Simulation summary

trigonal Co2Mg3 in #164 by r²SCAN => magnetic moment per atom 0.59 μB/atom
monoclinic Mg3Cd2HgTe6 in #8 by PBEsol => harmonic mean of the directional hole effective masses 0.267 mₑ
hexagonal ScRhGe in #189, +1.6% axial strain in the [11-20] direction by r2SCAN+rVV10 => density of states N(E) averaged over approximately EF ± 0.2 eV 0.378 states/eV per atom, ΔE vs. the undeformed cell 2.551 meV per atom, uniaxial stress (tension positive) 3.104 GPa
Nb3Ru5Ni4 in Pmmm by r²SCAN => longest Nb bond length in the first coordination shell 2.698 Å
SnTeS4 in P-1, +1% biaxial strain in the (100) plane, other dimensions held by HSE06+D3(BJ) => theoretical smallest valence-to-conduction band gap at the same k-point 1.585 eV
Pt5Ni4Ag in P4/mmm by PET-OMat-S (machine-learned potential) => Hill-averaged shear modulus GH 69.07 GPa, VRH-averaged elastic modulus E 185.3 GPa, elastic stiffness c11 317.7 GPa, elastic stiffness c12 127.9 GPa, elastic stiffness c13 158.7 GPa, elastic stiffness c33 233.0 GPa
hexagonal Co5Cu in #187 by EAM (force field) (remark: without LO-TO splitting) => highest optical phonon frequency at Γ 315 cm^-1
tetragonal CClN in #129 by PET-MAD-S 1.6+D3(BJ) (machine-learned potential) => elastic stiffness c11 8.41 GPa, elastic stiffness c12 9.04 GPa, elastic stiffness c13 1.31 GPa, elastic stiffness c33 59.12 GPa, elastic stiffness c44 2.76 GPa
orthorhombic NbMo6 in #69 by PET-OMAD-S (machine-learned potential) => incompressibility 242 GPa
monoclinic Sn5Se5S in #8 by PET-OMAD-S (machine-learned potential) => lowest optical phonon frequency at Γ (imaginary shown as negative) 52.40 cm^-1
B8 MgTe, +1% axial strain in the [11-20] direction by HSE06 => theoretical smallest valence-to-conduction band gap at the same k-point 2.671 eV, harmonic mean of the directional hole effective masses 0.306 mₑ, ΔE vs. the undeformed cell 0.530 meV per atom, uniaxial stress (tension positive) 0.615 GPa; vs lab value: unstrained MgTe (F-43m): band gap = 3.67 eV (2 K)
tetragonal NaLiRaSnTe4 in #82 by PBEsol => theoretical smallest valence-to-conduction band gap at the same k-point 0.907 eV